Calculated properties

| Crystal | Symmetry | System | Functional | Remark | Theoretical band gap [eV] | experimental value |
|---|---|---|---|---|---|---|
| Cu2SnSiO6 | Pmm2 | on the lattice of Cu2SnGeO6 | PBEsol+DMFT | - | 2.5 | - |
| rock-salt CaTe | Fm-3m | - | r2SCAN | - | 2.0 | optical gap 4.1 eV |
| tantalum niobium carbide (TaNb$_3$C$_3$) | R3m, no. 160 | - | HSE12s | - | 0.0 | - |
| zirconium tin sulfide (ZrSnS$_4$) | I-4, no. 82 | - | evGW0@PBEsol | - | 3.0 | - |
| I$_2$Br | C2, no. 5 | [010] axis strained uniaxially by +3% | HSE12s+SOC | - | 1.9 | - |
| CrVO4-type AlPO$_4$ | - | - | HSE06 | - | 7.3 | AlPO4 (phase not stated): optical gap 8.1 eV |
| scandium sulfide (Sc$_2$S) | P4/nmm, no. 129 | +1.5% equibiaxial strain in (100), other strain components zero | HSE06 | - | 0.0 | - |
| ordered AgGaS$_{1.5}$Te$_{0.5}$ | C2, no. 5 | +3% equibiaxial strain in (001), other strain components zero | r2SCAN | - | 1.1 | - |
| ordered Sr$_3$Al$_2$As$_{0.5}$P$_{3.5}$ | P1, no. 1 | - | HSE06 | - | 2.0 | - |
| Nb-W compound NbW | Fd-3m, no. 227 | [001] axis strained uniaxially by -1% | WC | - | 0.0 | - |
| Cs4TlBr5 | I4 | +0.5% biaxial strain in the (001) plane | HSE06 | - | 4.9 | - |
| SnGe3C2 | P3m1 | +1.6% biaxial strain in the (0001) plane | LDA (VWN) | - | 0.0 | - |
| Pd-In compound Pd$_3$In | Pm-3m, no. 221 | uniaxial ε_[001] = +2%, ε$_⊥$ = 0 | HSE06 | - | 0.0 | - |
| Zn$_2$MgC$_3$N$_6$ | C2/m, no. 12 | - | DD-RSH-CAM | - | 5.1 | - |
| CdTe | R3m | - | TASK | - | 2.0 | CdTe (F-43m): band gap 1.5 eV (bulk) |
| Cr2Mn3Al | P4/mmm | +1.5% biaxial strain in the (001) plane | HSE06 | - | 0.0 | - |
| Ir-Rh compound IrRh$_3$ | I4/mmm, no. 139 | - | optPBE-vdW | - | 0.0 | - |
| In2AlBN4 | I-4 | +2% uniaxial strain along [110] | r2SCAN | - | 1.7 | - |
| Zn3CdTe4 | Amm2 | - | HISS+SOC | - | 2.1 | - |
| roquesite (InCuS$_2$) | - | -3% equibiaxial strain in (100), other strain components zero | B3LYP | - | 1.6 | unstrained InCuS2 (chalcopyrite, I-42d): band gap 1.53 eV (300 K) |
| sodium magnesium antimonide (NaMg$_4$Sb$_3$) | R-3m, no. 166 | - | DD-RSH-CAM | - | 1.2 | - |
| zirconium tungsten nitride (ZrW$_2$N$_3$) | R32, no. 155 | - | HSE06 | - | 0.0 | - |
| ordered In$_2$STe$_{1.5}$Se$_{0.5}$ | P1, no. 1 | (010)-plane biaxial strain: -2% | DD-RSH-CAM | - | 2.1 | - |
| molybdenum vanadium copper germanide (MoVCu$_2$Ge$_4$) | P4mm, no. 99 | - | OFR2 | - | 0.0 | - |
| zinc-blende InSb | F-43m | - | GAM | - | 0.0 | band gap 0.16 eV |
| ordered In$_{0.75}$Al$_{0.25}$As$_{0.5}$Sb$_{0.5}$ | P3m1, no. 156 | - | HSE06 | - | 0.0 | - |
| Pb$_3$S$_2$Se | C2/c, no. 15 | -2.4% equibiaxial strain in (001), other strain components zero | HISS+SOC | - | 0.0 | - |
| hexagonal FeInO$_3$ | - | - | HSE06 | not the ground state | 2.0 | - |
| Sc-Zr-Ru-Cu compound ScZrRuCu | P4mm, no. 99 | - | HSE06 | - | 0.0 | - |
| ordered In$_{0.8}$Al$_{0.2}$Sb | R3m, no. 160 | - | BLYP+D3 | - | 0.0 | - |
| open-framework Si (Si24) | Cmcm, no. 63 | - | LDA | - | 0.4 | band gap 1.3 eV (orthorhombic o-Si24 (CAS zeolite type), quasidirect, approximate) |
| In$_2$NP | P3m1, no. 156 | (0001)-plane biaxial strain: -0.75% | HSE06 | - | 0.0 | - |